Calculated properties

NbRhBi (F-43m) / HSE / magnetic moment: 0.3 μB/atom
Cs6Au4BrCl (I4/mmm) / MACE-MPA-0 (machine-learned potential) / volume: 40 Å³/atom
CsNa2Bi (Pmmn), -1% uniaxial deformation along [010] / MACE-MPA-0 (machine-learned potential) / energy relative to the unstrained cell: 0.126 meV/atom / uniaxial stress, positive in tension: -0.104 GPa
Nb2TiCN2 (I4/mmm) / PET-OMat-S (machine-learned potential) / formation energy: -1.0 eV/atom
Ti3AlN2 (P63/mmc), on the lattice of Ti3GaN2 / r²SCAN / mean distance to the nearest neighbour: 2.193 Å / mean distance from the Al site to its 12 nearest neighbours: 2.891 Å
Nb2Co3NiSi4 (C222) / r²SCAN / bulk modulus: 216 GPa
D022 VPt3, -0.75% uniaxial deformation along [110] / r2SCAN+D3(BJ) / magnetic moment: 0.3 μB/atom [experiment: unstrained VPt3 (I4/mmm): saturation moment per atom = 0.025 μB (4.2 K, high-field magnetization to 150 kOe)]
MgCdZn3S5 (R3m), (0001) plane strained biaxially by +1% / HSE / theoretical band gap: 2.9 eV
orthorhombic ZnAs, at p = 16 GPa / GGA-PBEsol / volume: 16 Å³/atom [experiment: ZnAs (Pbca) at ambient pressure: volume = 19.49 Å³/atom (300 K, diffraction)]
hexagonal Ni3Sn, (10-10) plane strained biaxially by +1.6% / HSE / volume: 13 Å³/atom [experiment: unstrained Ni3Sn (P63/mmc): volume = 12.89 Å³/atom (diffraction)]
Li2BaCaSb2 (P-3m1), using the Li2BaCaAs2 cell parameters / r²SCAN / theoretical smallest direct gap: 0.690 eV
Ga5N2As2Sb (R3m), under biaxial strain of +2% in the (0001) plane, other dimensions fixed / optB88-vdW / theoretical band gap: 0.0 eV